Computed values

r2SCAN+D4 gives Cd(OH)2 [P31m] a mean atomic volume of 10 A^3/atom. Measurements on Cd(OH)2 (Cm) find a volume of 9.85 Å³/atom (diffraction).

HSE06 hybrid DFT gives Cs2MgAg2P2 [C2/m] a mean atomic volume of 38 A^3/atom.

r2SCAN+D4 gives WXeOF6 [P1] a mean atomic volume of 18 A^3/atom.

r2SCAN+rVV10 predicts that montroydite (HgO) [Pnma] has a mean atomic volume of 16 A^3/atom. As measured, HgO (Pnma) has a volume of 16.07 Å³/atom (diffraction).

r2SCAN meta-GGA predicts that Mg4TlSb3 [P4/mmm] has a mean atomic volume of 30 A^3/atom.

r2SCAN+U predicts that FeV2SbO8 [Cmmm] has a mean atomic volume of 10 A^3/atom.

PBE0 gives YAlF6 [Fm-3m] a mean atomic volume of 16 A^3/atom.

r2SCAN meta-GGA predicts that DyHO [I4/mmm] has a mean atomic volume of 14 A^3/atom.

r2SCAN meta-GGA predicts that NbRe2 [I4/mmm] has a mean atomic volume of 16 A^3/atom.

r2SCAN+rVV10 gives NiMnSe2 [Pmc21] a mean atomic volume of 22 A^3/atom.

r2SCAN meta-GGA gives Fe3Rh3Si2 [P-4m2] a mean atomic volume of 13 A^3/atom.

r2SCAN+rVV10 gives BaMg4SiAs2 [P4/mmm] a mean atomic volume of 24 A^3/atom.